| Crystal | Space group | Case | Theory | Result | experiment |
|---|---|---|---|---|---|
| chalcopyrite AgAlS₂ | - | - | r2SCAN+rVV10, without spin-orbit coupling, over all directions | me* 0.25 m_e | - |
| (1 1 0) Pd₈Al surface | I4/mmm, tetragonal | - | DFT (r2SCAN) | surface formation energy 1.6 J/m² | - |
| FeAlSi₂ | Cmcm, orthorhombic | dilute Li solute | DFT (r2SCAN) | lithium heat of solution -0.05 eV; solution energy of Li at the solubility limit 0.67 eV; misfit volume of Li -0.3 Å³ | - |
| Cu24Sn3RuW4S32 | I-42m | - | DFT (r2SCAN) | mean atomic volume 19 Å3/atom | - |
| CuCrVS4 | Imma | - | DFT (r2SCAN) | magnetization M 0.6 μB per atom | - |
| MnPd₇P₂ | I4/mmm, tetragonal | hydrogen interstitial defect (Hᵢ) | DFT (r2SCAN) | binding energy of a single interstitial H atom -0.19 eV; relaxation volume Ω_rel of an interstitial hydrogen atom 2.6 Å³; net cell magnetic moment change ΔM for one added H atom 0.10 μB | - |
| AlTa₂O₆ | P4₂/mnm, tetragonal | - | r2SCAN+rVV10 | mean atomic volume 11 Å3/atom | - |
| (1 1 1) beta-WB surface | - | - | PET-MAD | MLIP molecular adsorption energy of H₂O (MLIP-relaxed structures) -0.76 eV | - |
| TlSb | P6₃mc, hexagonal | - | r2SCAN+rVV10 | formation energy 0.1 eV per atom | - |
| Ir₂AsO₆ | C2/m, monoclinic | - | DFT-PBEsol | mean atomic volume 11 Å3/atom | - |
| NaGdO2 | I41/amd | - | an estimate of Ce³⁺'s light (r2SCAN+U ΔSCF and a learned potential's force constants) | estimated Stokes shift of the Ce³⁺ emission 0.38 eV; estimated FWHM of each of the two Ce³⁺ emission bands at 300 K 262 meV | - |
| CdSiAsP | I2₁2₁2₁, orthorhombic | - | r2SCAN+rVV10 | bulk modulus B 78 GPa | - |
| RbKMnCl4 | P21/m | - | r2SCAN+U+rVV10 | formation energy -2.0 eV per atom | - |
| TaOs | Pm3̄m, cubic | - | DFT (r2SCAN) | volumetric mass density 19.35 g/cm^3; cohesive energy (E_coh) 8.29 eV per atom; DOS at EF 1.106 per eV per atom | - |
| CoRu₃ | P6̄m2, hexagonal | - | DFT (r2SCAN) | calculated Eg 0.0 eV | - |
| Ag₂MgGeTe₄ | I4̄, tetragonal | - | evGW0 | calculated Eg 1.3 eV | - |
| CdSiN₂ | Pna2₁, orthorhombic | - | the study of doping limits (r2SCAN, against HSE06's band edges) | n-type Fermi-level limit below EC -0.07 eV; EF − EV at the p-type doping limit 0.30 eV | - |
| TiTe₅ | P2/m, monoclinic | - | r2SCAN+rVV10 | formation energy -0.3 eV per atom | - |
| NaY(SO₄)₂ | I4̄, tetragonal | - | hybrid DFT (HSE06) | calculated Eg 7.1 eV | - |
| Gd₂PdAl₃ | P2₁/m, monoclinic | - | DFT (r2SCAN) | bulk modulus B 85 GPa | - |
| V₃GeC | Cmcm, orthorhombic | - | DFT-PBEsol | magnetization M 0.0 μB per atom | - |
| (0 1 0) Mg₄Ti₅SiO₁₆ surface | Cm, monoclinic | - | DFT (r2SCAN) | surface formation energy 1.1 J/m² | - |
| VCo | Pm3̄m, cubic | - | DFT (r2SCAN) | largest local moment 1.56 μB; saturation magnetization 0.95 T; Fermi-level spin polarization magnitude 63 %; energy advantage of parallel spin alignment over the best alternative arrangement 77 meV per magnetic atom | - |
| NaCuZrSe3 | Pnma | - | hybrid DFT (HSE06) | calculated Eg 1.0 eV | band gap 1.0 eV (powder, diffuse reflectance) |